{"formula": "BaMg28CdZn2O32", "sg": "I4/mmm", "xc": "r2SCANh", "calculated band gap [eV]": 4.1}
{"formula": "Sr2Sn3O8", "sg": "C2/m", "xc": "DFT (r2SCAN)", "calculated band gap [eV]": 3.1}
{"formula": "Pb2Bi2Po2S3", "sg": "P-3m1", "xc": "hybrid DFT (HSE06)", "remark": "without spin-orbit coupling", "calculated band gap [eV]": 0.6}
{"formula": "GePN3", "sg": "Cc", "xc": "hybrid DFT (HSE06)", "calculated band gap [eV]": 5.3}
{"formula": "Ba2SrIr", "sg": "Immm", "xc": "r2SCAN+rVV10", "calculated band gap [eV]": 0.0}
{"formula": "Mg3ZnS4", "sg": "Pmn21", "xc": "DD-RSH-CAM with spin-orbit coupling", "calculated band gap [eV]": 5.2}
{"formula": "HgGaSbTe", "sg": "R3m", "xc": "hybrid DFT (HSE06)", "calculated band gap [eV]": 0.2}
{"formula": "RbAg3Te2", "sg": "C2/m", "xc": "r2SCANh", "calculated band gap [eV]": 1.1}
{"formula": "NaLaP2S6", "sg": "P-31c", "xc": "hybrid DFT (HSE06)", "calculated band gap [eV]": 3.5}
{"formula": "Ca7CuPt24O48", "sg": "Cmmm", "xc": "hybrid DFT (HSE06)", "calculated band gap [eV]": 1.1}
{"formula": "La2Ag2Sn3", "sg": "Cmcm", "xc": "r2SCAN+rVV10", "calculated band gap [eV]": 0.0}
{"formula": "TiS2 (titanium disulphide)", "sg": "R-3m", "xc": "hybrid DFT (HSE06)", "calculated band gap [eV]": 0.7, "expt.": "TiS2 (1T, P-3m1): band gap = 0.17 eV"}
{"formula": "Zr15MoO32", "sg": "P1", "xc": "hybrid DFT (HSE06)", "calculated band gap [eV]": 3.2}
{"formula": "RbLuZnSe3", "sg": "Cmcm", "xc": "an optimally tuned hybrid with spin-orbit coupling", "calculated band gap [eV]": 3.8}
{"formula": "AgCu2PSe4", "sg": "P-42m", "xc": "hybrid DFT (HSE06)", "calculated band gap [eV]": 1.6}
{"formula": "Y3ZrRh4", "sg": "P4/mmm", "xc": "DFT (r2SCAN)", "calculated band gap [eV]": 0.0}
{"formula": "AgCuZnSnTe4", "sg": "I-4", "xc": "hybrid DFT (HSE06)", "calculated band gap [eV]": 0.4}
{"formula": "Mn5Ga2Si", "sg": "I4/mmm", "xc": "DFT (r2SCAN)", "calculated band gap [eV]": 0.0}
{"formula": "Ga4TeSe3", "sg": "Cm", "xc": "hybrid DFT (HSE06)", "calculated band gap [eV]": 1.8}
{"formula": "pyrochlore samarium stannate", "xc": "hybrid DFT (HSE06)", "remark": "4f levels left out", "calculated band gap [eV]": 4.5}
{"formula": "SrInP", "sg": "P4/nmm", "xc": "hybrid DFT (HSE06)", "calculated band gap [eV]": 0.0}
{"formula": "Ag2HgGeSeS3", "sg": "Pmn21", "xc": "hybrid DFT (HSE06)", "calculated band gap [eV]": 1.1}
{"formula": "Sc8SbSi7O28", "sg": "Cm", "xc": "r2SCAN0", "calculated band gap [eV]": 3.2}
{"formula": "delta-calcium tellurite", "xc": "hybrid DFT (HSE06)", "calculated band gap [eV]": 4.8}
{"formula": "MgMo2O7", "sg": "P21/c", "xc": "hybrid DFT (HSE06)", "calculated band gap [eV]": 5.3}
{"formula": "Cd2SiO4 (cadmium orthosilicate)", "sg": "Pnma", "xc": "hybrid DFT (HSE06)", "calculated band gap [eV]": 3.4}
{"formula": "Cu2CdSnTeSe3", "sg": "Cm", "xc": "hybrid DFT (HSE06)", "calculated band gap [eV]": 0.6}
{"formula": "B", "sg": "Pnnm", "xc": "hybrid DFT (HSE06)", "calculated band gap [eV]": 2.2, "expt.": "band gap = 2.1 eV (near-infrared and optical absorption edge)"}
{"formula": "Mg16Ti7SnO32", "sg": "C2", "case": "start: r²SCAN", "xc": "GW (G₀W₀@r2SCAN)", "calculated band gap [eV]": 6.2}
{"formula": "Lu16Bi15MoO48", "sg": "R3", "xc": "hybrid DFT (HSE06)", "calculated band gap [eV]": 2.9}
{"formula": "HfZr3O8", "sg": "P-1", "xc": "DFT (r2SCAN)", "calculated band gap [eV]": 4.2}
{"formula": "Ca2Zn3Ga5", "sg": "Ibam", "xc": "r2SCAN+rVV10", "calculated band gap [eV]": 0.0}